HSE06 predicts that Mo1 O7 Ti1 Zr1 (space group P2₁/c) has a theoretical minimum vertical gap between the valence and conduction bands of 3.97 eV.
HSE06 gives O2 Sr1 Zn1 (space group Pnma) a theoretical minimum vertical gap between the valence and conduction bands of 3.85 eV, a ρ_calc of 5.57 g/cc and an energy relative to competing phases of 0 meV per atom. In the lab, O2 Sr1 Zn1 (Pnma) shows a band gap of 3.95 eV (nanostructure, optical absorption edge).
HSE06 predicts that Be3 Cd2 S1 Se4 (space group Cmc2₁) has a theoretical minimum vertical gap between the valence and conduction bands of 3.27 eV and a theoretical electronic band gap Eg with SOC included of 3.17 eV.
HSE06 predicts that Na6 O12 Sb1 Sr4 Ta1 (space group F222) has a theoretical minimum vertical gap between the valence and conduction bands of 4.84 eV and a theoretical electronic band gap Eg with SOC included of 4.77 eV.